Simulation summary

When K3V4F13 (I4/mmm) is calculated with r²SCAN+U, the largest atomic moment is 2.20 μB, the magnetisation is 0.00 T and the lead of parallel spins over the best other order is -20 meV per magnetic atom.
Measurements on WCaSr2O6 (double perovskite, P21/c) find a band gap of 3.51 eV (powder, optical gap quoted from earlier work). We ran r2SCAN meta-GGA on WCaSr2O6 (Imm2, #44) and found that its calculated band gap is 3.24 eV.
When BiEuBa2O6 (R-3, #148) is calculated with HSE06 hybrid DFT, the calculated band gap is 3.25 eV.
When PtIBr (Cm) is calculated with r²SCAN+rVV10, the density is 7.32 g/cm³, the energy above competing phases is 74 meV/atom and the cohesive energy is 3.18 eV/atom.
We ran DFT (PBE) on Mn3GeO6 (R3, #146) and found that its volume is 10.4 Å³/atom.
When MnAlSi (P4/nmm) is calculated with DFT (PBE), the formation energy is -0.30 eV/atom.
When Ta2SrBa3O9 (P-3m1, #164) (no spin) is calculated with DFT (PBE), the density is 6.96 g/cm³ and the cohesive energy is 6.43 eV/atom.
We ran DFT (PBE) on NiZn3O4 (Pm-3m, #221) and found that its calculated band gap is 0.62 eV.
When PtFe2CaO6 (Pbca, #61) is calculated with r2SCAN meta-GGA, the magnetic moment is 0.00 μB/atom.
When BeNiSi (P-3m1, #164) is calculated with DFT (PBEsol), the volume is 10.2 Å³/atom.
We ran r²SCAN+D4 on the (001) surface of RhOF (Pmmn) and found that its ionization potential is 7.07 eV.
When Co3NiGeO8 (R3m, #160) is calculated with r²SCAN+U, the largest atomic moment is 1.22 μB and the size of the spin polarisation at Fermi level is 100 %.
When NbNaSe2 (R3m, #160) is calculated with HSE06 hybrid DFT, the calculated least direct gap is 1.52 eV.
When CuRh5Mn2Sb2 (R3m, #160) is calculated with r2SCAN meta-GGA, the bulk modulus is 185 GPa.
When NaNi2F8 (P-1) is calculated with r²SCAN+rVV10, the formation energy is -2.04 eV/atom.
Experimentally, B2O3 (amorphous) has a formation enthalpy of -1254.5 kJ/mol (298 K). When B2O3 (P61, #169) is calculated with r2SCAN meta-GGA, the formation energy is -2.46 eV/atom.
We ran r²SCAN with spin-orbit coupling on perovskite CrTlO3 and found that its canting angle is 0.50 ° and its weak moment per magnetic atom is 0.024 μB.
We ran HSEsol on PdKCsAs2 (Cmcm, #63) and found that its calculated least direct gap is 1.74 eV, its density is 4.82 g/cm³ and its energy above competing phases is -19 meV/atom.
We ran r²SCAN+rVV10 on ScLiRb2Cl6 (Fm-3m, #225) and found that its volume is 25.0 Å³/atom.
When TiFe2O5 (C2/c, #15) (transition: Néel) is calculated with r²SCAN+U fit to orders, the mean-field Néel temperature by the fit to orders is 619 K, the Curie-Weiss temperature by the fit to orders is -620 K, the magnon bandwidth by the fit to orders is 67 meV and the magnon speed by the fit to orders is 19.7 km/s.
We ran r2SCAN meta-GGA on SnGaPd2 (P21, #4) and found that its density is 9.98 g/cm³, its energy above competing phases is 88 meV/atom, its cohesive energy is 4.07 eV/atom and its states at Fermi level is 0.34 per eV per atom.
When OsAlO4 (Cmmm, #65) is calculated with r2SCAN meta-GGA, the formation energy is -1.99 eV/atom.
When Rh8Cs3Te8 (C2/m, #12) is calculated with DFT (PBE), the density is 6.68 g/cm³, the energy above competing phases is 51 meV/atom, the cohesive energy is 3.96 eV/atom and the states at Fermi level is 1.10 per eV per atom.
When WB3P5 (P63mc) is calculated with r2SCAN meta-GGA, the magnetic moment is 0.00 μB/atom.
When LuLiSe2 (R-3m, #166) is calculated with DFT (PBE), the density is 6.30 g/cm³, the energy above competing phases is -49 meV/atom and the cohesive energy is 4.41 eV/atom.
We ran DFT (r²SCAN) on Tc2CoCaO6 (R3, #146) (start: r²SCAN) and found that its band gap of the r2SCAN run from which G0W0 starts is 1.30 eV.
When NbKF6 (P-4c2) is measured, the volume is 16.85 Å³/atom (diffraction). When NbKF6 (Cmcm, #63) is calculated with DFT (PBE), the volume is 27.6 Å³/atom.
When Ga2MnKAs (P4/nmm, #129) is calculated with r2SCAN meta-GGA, the density is 4.77 g/cm³, the energy above competing phases is 43 meV/atom, the cohesive energy is 2.92 eV/atom and the states at Fermi level is 0.15 per eV per atom.
We ran r2SCAN meta-GGA on Mg2B2O5 (P-1) and found that its electronic permittivity by r2SCAN is 2.69.
When Cr2FeO4 (I41/amd, #141) is calculated with a test of r²SCAN+U's magnetic order (no splitting calculated), the mean altermagnetic splitting in HSE06 is 0.000 eV.
Experimentally, BiI3 (R-3) has an electronic permittivity of 6.4 (along c). When rhombohedral BiI3 is calculated with r2SCAN meta-GGA, the electronic permittivity by r2SCAN is 6.07.
When CsAs3O4Cl2 (P1) is calculated with r²SCANh, the formation energy is -1.40 eV/atom.